W₃Ge₂Si₄ [Cm, monoclinic] (under biaxial strain of +2.25% in the (100) plane, other dimensions fixed) was studied in DFT-r2SCAN, where its mean distance to the closest neighbouring atom equals 2.622 Å, its shortest center-to-vertex distance in the W coordination polyhedron equals 2.573 Å and its d_max from W to its first coordination shell equals 2.768 Å.
ScBN₂ [Pmmn, orthorhombic] (using the AlBN₂ cell parameters) was studied in rev-vdW-DF2, where its mean distance to the closest neighbouring atom equals 1.532 Å and its average nearest-neighbor distance at the 3-coordinate Sc site equals 1.868 Å.
Within DFT-PBEsol, rutile (TiO₂) (under biaxial strain of -3% in the (001) plane, other dimensions fixed) is found to have a mean distance to the closest neighbouring atom of 1.910 Å, a shortest center-to-vertex distance in the O coordination polyhedron of 1.910 Å and a d_max from O to its first coordination shell of 1.925 Å.
Within DFT (LDA), InScZnO₄ [R3m, rhombohedral] (+2% uniaxial deformation along [112̄0], cell otherwise fixed) is found to have a mean distance to the closest neighbouring atom of 2.018 Å, a shortest center-to-vertex distance in the Sc coordination polyhedron of 1.963 Å and a d_max from Sc to its first coordination shell of 2.117 Å.
Within DFT (LDA), Mn₃C [Pnma, orthorhombic] is found to have a mean distance to the closest neighbouring atom of 1.936 Å, a cell length a of 4.843 Å and an average nearest-neighbor distance at the 2-coordinate Mn site of 1.949 Å. Experimentally, it has a = 5.08, b = 6.772, c = 4.53 Å (experimental cell quoted in Table S5, on the paper's own axes).
Within DFT-PBE, TiNb₂N₃ [Immm, orthorhombic] (+2% uniaxial deformation along [001], cell otherwise fixed) is found to have a mean distance to the closest neighbouring atom of 2.158 Å, a shortest center-to-vertex distance in the Nb coordination polyhedron of 2.189 Å and a d_max from Nb to its first coordination shell of 2.256 Å.
Within DFT-r2SCAN, TaIr₂WO₈ [Cmm2, orthorhombic] (using the TaNb₂WO₈ cell parameters) is found to have a mean distance to the closest neighbouring atom of 1.990 Å and an average nearest-neighbor distance at the 6-coordinate Ir site of 2.076 Å.
Within DFT-PBEsol, PbSnSbCl [R3m] (+2% biaxial strain in the (0001) plane, other dimensions held) is found to have a mean distance to the closest neighbouring atom of 3.077 Å, a shortest center-to-vertex distance in the Cl coordination polyhedron of 3.119 Å and a d_max from Cl to its first coordination shell of 3.256 Å.
Within DFT-PBEsol, TiSiC2 [P3m1] (+1.6% biaxial strain in the (0001) plane, other dimensions held) is found to have a mean distance to the closest neighbouring atom of 1.937 Å, a shortest center-to-vertex distance in the Ti coordination polyhedron of 1.988 Å and a d_max from Ti to its first coordination shell of 2.105 Å.
Cd3Be3S5Se [P3m1] (+2% uniaxial strain along [0001], other dimensions held) was studied in DFT-r2SCAN, where its mean distance to the closest neighbouring atom equals 2.263 Å, its shortest center-to-vertex distance in the Be coordination polyhedron equals 2.079 Å and its d_max from Be to its first coordination shell equals 2.322 Å.
Within DFT (LDA), MoGeO₄ [I4̄m2, tetragonal] (using the HfGeO₄ cell parameters) is found to have a mean distance to the closest neighbouring atom of 1.958 Å and an average nearest-neighbor distance at the 6-coordinate Mo site of 1.987 Å.
Within DFT-PBE, ordered Zr₀.₅Ti₀.₅PtSi₂ [Pm, monoclinic] (under biaxial strain of +1.5% in the (010) plane, other dimensions fixed) is found to have a mean distance to the closest neighbouring atom of 2.588 Å, a shortest center-to-vertex distance in the Pt coordination polyhedron of 2.534 Å and a d_max from Pt to its first coordination shell of 2.807 Å.
NbO2 [Pa-3] (on the lattice of RuO2) was studied in DFT (LDA), where its mean distance to the closest neighbouring atom equals 1.957 Å and its average nearest-neighbor distance at the 6-coordinate Nb site equals 1.957 Å.
ZrS₂ [P2₁/c, monoclinic] (under biaxial strain of +2.4% in the (001) plane, other dimensions fixed) was studied in DFT-PBEsol, where its mean distance to the closest neighbouring atom equals 2.550 Å, its shortest center-to-vertex distance in the Zr coordination polyhedron equals 2.509 Å and its d_max from Zr to its first coordination shell equals 2.739 Å.
An ultrathin sheet of ZrNBr was studied in DFT-PBE, where its mean distance to the closest neighbouring atom equals 2.361 Å, its separation of the outermost nuclei along the surface normal equals 5.972 Å, its cell length a equals 3.626 Å, its unit cell dimension b equals 4.139 Å and its average nearest-neighbor distance at the 4-coordinate Zr site equals 2.154 Å.
Within DFT-PBE, ordered Ba₀.₅Sr₀.₅NbO₃ [Fm3̄m, cubic] (using the BaSrTi₂O₆ cell parameters) is found to have a mean distance to the closest neighbouring atom of 2.157 Å and an average nearest-neighbor distance at the 6-coordinate Nb site of 1.992 Å.